DFT results

According to PET-OMat-S (machine-learned potential), CaPtGa (No. 62) has a volume of 20.4 Å³/atom. In experiments on it, the volume is 20.14 Å³/atom (diffraction). According to DFT-PBE, MgZnSn2O6 (No. 146) has a volume of 11.8 Å³/atom. At the DFT (r2SCAN) level, Li2Nb2N3F3 (No. 5) shows a volume of 11.7 Å³/atom. At the DFT (LDA) level, TiSnSSe3 (No. 6) shows a volume of 22.3 Å³/atom. At the DFT-PBEsol level, Cd3HgTeS3 (No. 8) shows a volume of 27.1 Å³/atom. At the PET-MAD-S 1.6 (machine-learned potential) level, Sc2In2AlN5 (No. 44) shows a volume of 11.3 Å³/atom. According to revPBE, ordered Mg0.75Zn0.25O (No. 221) has a volume of 10.0 Å³/atom. At the MACE-MPA-0 (machine-learned potential) level, NbNiSi (No. 131) shows a volume of 15.3 Å³/atom. According to PET-OMAD-S+D3(BJ) (machine-learned potential), B4As3N (No. 215) has a volume of 11.2 Å³/atom. According to PET-OMAD-S+D3(BJ) (machine-learned potential), Li2Zn2AsP (No. 115) has a volume of 15.3 Å³/atom. At the DFT (r2SCAN) level, cubic perovskite CsSnI3 shows a volume of 48.7 Å³/atom. In the lab, CsSnI3 (Pnma) shows a volume of 43.59 Å³/atom (300 K, diffraction). According to PET-MAD-S 1.6 (machine-learned potential), BaCdSbF (P4/nmm) has a volume of 25.9 Å³/atom. Measurements on it find a volume of 25.53 Å³/atom (200 K, diffraction). At the PET-OMat-S (machine-learned potential) level, Al2Ru (No. 225) shows a volume of 16.8 Å³/atom. According to PET-OMAD-S (machine-learned potential), LiB2C4 (No. 38) has a volume of 9.5 Å³/atom. According to DFT-PBEsol, Sr3Zr2Nb2O12 (No. 166) has a volume of 13.9 Å³/atom. According to rigid-ion Morse (force field), MnTiO3-I (remark: not the ground state) has a volume of 11.2 Å³/atom. When it is measured, the volume is 10.89 Å³/atom (diffraction).